{"compound": "rhombohedral Ca₂CdTeO₆", "space_group": "R3, #146", "method": "HSE06", "theoretical minimum direct energy gap [eV]": 3.886, "experiment": "Ca2CdTeO6 (P21/c): band gap = 3.9 eV (powder, diffuse reflectance)"}
{"compound": "Rb2LiSbCl6", "space_group": "Fm-3m", "method": "CAM-B3LYP", "theoretical minimum direct energy gap [eV]": 6.949}
{"compound": "triclinic Li₂ScTlS₂Se₂", "space_group": "P1, #1", "system": "ε = -2.25% along [010], all other strain components zero", "method": "HSE06", "theoretical minimum direct energy gap [eV]": 2.882, "energy difference ΔE with respect to the unstrained lattice [meV/atom]": 1.721, "longitudinal stress in uniaxial tension (+) or compression (−) [GPa]": -0.986}
{"compound": "wurtzite-kesterite Ag₂ZnSiS₄", "system": "[001] axis strained uniaxially by -1%", "method": "PBEsol", "theoretical minimum direct energy gap [eV]": 1.753, "experiment": "unstrained Ag2ZnSiS4 (Pc): optical gap = 3.28 eV (at an unstated temperature, by diffuse reflectance spectroscopy)"}
{"compound": "cubic CaGeF₆", "space_group": "Fm-3m, #225", "method": "PBE0-1/3", "theoretical minimum direct energy gap [eV]": 10.58}
{"compound": "cubic Cs₂PbZnF₆", "space_group": "Fm-3m, #225", "method": "HSE06", "theoretical minimum direct energy gap [eV]": 6.476}
{"compound": "inverse spinel cadmium stannate", "space_group": "Imma, #74", "method": "PBEsol", "theoretical minimum direct energy gap [eV]": 0.273}
{"compound": "orthorhombic carbon diselenide", "space_group": "Cmce, #64", "system": "under an applied pressure of 3 GPa", "method": "r2SCAN", "theoretical minimum direct energy gap [eV]": 1.829}